DyAs (Fm-3m): calculated and measured properties

### Lattice constant a
| source | value | notes |
|---|---|---|
| GGA-PBE | 5.816 Å | calculated |
| r2SCAN+rVV10 | 5.778 Å | calculated |
| LDA | 5.674 Å | calculated |
| HSE06 | 5.802 Å | calculated |
| optB88-vdW | 5.8 Å | calculated |
| PBE+D3 | 5.743 Å | calculated |
| B3LYP | 5.878 Å | calculated |
| PBE0 | 5.805 Å | calculated |
| r2SCAN+D3 | 5.77 Å | calculated |
| GGA-PBEsol | 5.732 Å | calculated |
| r²SCAN | 5.802 Å | calculated |
| rVV10 | 5.854 Å | calculated |
| revPBE | 5.857 Å | calculated |
| optB86b-vdW | 5.769 Å | calculated |
| measured | 5.78 Å | NaCl type |

### Formation energy
| source | value | notes |
|---|---|---|
| HSE06 | -1.757 eV/atom | calculated |
| BLYP | -1.532 eV/atom | calculated |
| HSEsol | -1.802 eV/atom | calculated |
| r²SCAN | -1.823 eV/atom | calculated |
| r2SCANh | -1.856 eV/atom | calculated |
| LDA | -1.594 eV/atom | calculated |
| PBE0 | -1.777 eV/atom | calculated |
| r2SCAN+D4 | -1.825 eV/atom | calculated |
| BEEF-vdW | -1.51 eV/atom | calculated |
| optB86b-vdW | -1.602 eV/atom | calculated |
| GGA-PBEsol | -1.567 eV/atom | calculated |
| r2SCAN0 | -1.918 eV/atom | calculated |
| AM05 | -1.544 eV/atom | calculated |
| GGA-PBE | -1.542 eV/atom | calculated |
| measured | -78.1 kcal/mol, or -1.69 eV/atom | formation enthalpy, NaCl structure |

### Volume
| source | value | notes |
|---|---|---|
| PBE0 | 24.45 Å³/atom | calculated |
| HSE06 | 24.42 Å³/atom | calculated |
| rev-vdW-DF2 | 24.07 Å³/atom | calculated |
| RPBE | 25.31 Å³/atom | calculated |
| rVV10 | 25.08 Å³/atom | calculated |
| r²SCAN | 24.42 Å³/atom | calculated |
| GGA-PBEsol | 23.54 Å³/atom | calculated |
| AM05 | 23.54 Å³/atom | calculated |
| r2SCAN+rVV10 | 24.12 Å³/atom | calculated |
| LDA | 22.84 Å³/atom | calculated |
| r2SCAN+D3 | 24.01 Å³/atom | calculated |
| GGA-PBE | 24.6 Å³/atom | calculated |
| SCAN | 24.08 Å³/atom | calculated |
| vdW-DF2 | 26.45 Å³/atom | calculated |
| measured | 24.14 Å³/atom | diffraction |